Computed values

α-zirconium tungstate by DD-r2SCANH with spin-orbit coupling -> calculated band gap 6.65 eV [measured: optical gap = 4.0 eV (at an unstated temperature)]
C40 chromium disilicide [P6_222, hexagonal], start: r²SCAN by GW (G0W0@r2SCAN) -> calculated band gap 0.54 eV [measured: band gap = 0.3 eV (300 K)]
orthorhombic Rb2Se2S [Cmc2_1, orthorhombic] by HSE06 hybrid DFT -> calculated band gap 1.86 eV
monoclinic InAg3F6 [P2_1/c, monoclinic], (011) slab by r2SCAN meta-GGA -> surface energy 0.39 J/m²
cubic WBiBaKO6 [F-43m, cubic], (210) slab by r2SCAN meta-GGA -> surface energy 0.60 J/m²
hexagonal Sn6Mn6Sc [P6/mmm, hexagonal] by r2SCAN meta-GGA -> density 7.41 g/cm³, energy above competing phases 3 meV/atom, states at Fermi level 0.54 per eV per atom
Zr3Co8Al [R3m], (10-14) surface by r2SCAN meta-GGA -> surface energy 2.39 J/m²
monoclinic Ni7Tc3 [C2/m, monoclinic], (11-2) slab by the study of a molecule's splitting in DFT (r2SCAN, on a path from the gas that only a learned potential relaxed) (remark: on (11−2)) -> barrier to splitting gaseous H2 in r2SCAN 0 eV
trigonal Bi2Se [P-3m1, trigonal], (0001) slab by BEEF-vdW, on RPBE's structures -> adsorption energy of H by BEEF-vdW 0.10 eV
tetragonal Ni4BaKP4 [P4/mmm, tetragonal], (001) slab, slab: large by r2SCAN meta-GGA -> adsorption energy of C by r2SCAN 3.18 eV, adsorption energy of O by r2SCAN -0.94 eV, adsorption energy of C less that of O by r2SCAN 4.12 eV
LaCu4 [I-4m2] by DFT (PBEsol) -> bulk modulus 99 GPa
Bi4As2S3 [P-3m1], interstitial H by the study of a defect (r2SCAN+rVV10, against HSE06's band edges) -> defect's formation energy in mid-gap, under the growth that favours it 0.67 eV
orthorhombic HfCs2O3 [Cmc2_1, orthorhombic] by r2SCAN meta-GGA -> volume 25.8 Å³ per atom
hexagonal Ga3Hf5 [P6_3/mcm, hexagonal] by r2SCAN meta-GGA -> volume 19.5 Å³ per atom [measured: volume = 19.48 Å³/atom (diffraction)]
TiTa4W3 [R3m] by r2SCAN meta-GGA -> formation energy -0.03 eV per atom
BiScTe3 [R3m], neutral Bi vacancy, Bi-rich by r2SCAN+rVV10 -> formation energy 1.41 eV
tetragonal HfSeI [P4_2/mmc, tetragonal], (100) slab by r2SCAN meta-GGA -> work function 5.31 eV
orthorhombic Y4TeS2 [Cmcm, orthorhombic], (012) slab by r2SCAN+rVV10 -> surface energy 0.96 J/m²
triclinic In3Ca8 [P-1, triclinic] by r2SCAN meta-GGA -> shear modulus 20 GPa, Young's modulus 48 GPa
monoclinic Ni4B3, (11-2) slab, ISPIN = 1 by r2SCAN meta-GGA -> work function 4.95 eV
hexagonal Zn2Pt3Mg3 [P6_3/mcm, hexagonal] by r2SCAN meta-GGA -> volume 16.4 Å³ per atom
monoclinic W8InLu7O32 [C2, monoclinic] by r2SCAN+U -> formation energy -2.83 eV per atom
cubic GaAuMg2 [Fm-3m, cubic] by r2SCAN meta-GGA (remark: with spin-orbit coupling) -> energy above competing phases 53 meV/atom
monoclinic MgBa15O4F24 [Cm, monoclinic], (20-3) slab by r2SCAN meta-GGA -> surface energy 0.38 J/m²
Mg2ZrN2 [P-3m1] by r2SCAN+rVV10 -> net magnetic moment 0.00 μB per atom
tetragonal ScAgTe2 [P-42_1m, tetragonal] by HSE06 hybrid DFT -> calculated band gap 1.00 eV
orthorhombic ordered W0.5Mo0.5O3 [Amm2, orthorhombic], Ti_W defect by the study of a defect (r2SCAN, against HSE06's band edges) -> defect's formation energy in mid-gap, under the growth that favours it 2.35 eV
trigonal InNi8Tl7Na8F48 [P312, trigonal], (0001) slab by r2SCAN meta-GGA (remark: may be polar) -> surface energy 0.48 J/m²
stannite copper magnesium tin sulfide by DD-r2SCANH with spin-orbit coupling -> excess of the least direct gap over the band gap by DD-r2SCANH 0.00 eV
tetragonal Ir8Tc [I4/mmm, tetragonal] by r2SCAN+rVV10 -> share of the equilibrium shape on {001} 2.9 %
rhombohedral MoTe7S16 [R-3m, rhombohedral] by HSE06+D3 -> volume 22.8 Å³ per atom
tetragonal Sn8Be7CaSb16 [I-4, tetragonal] by HSEsol -> density 5.48 g/cm³, energy above competing phases 64 meV/atom